CdHPO3 (R-3): theory against experiment

Volume: lab: 12.26 Å³/atom (293 K, diffraction) | calculated: r²SCAN 12.4 Å³/atom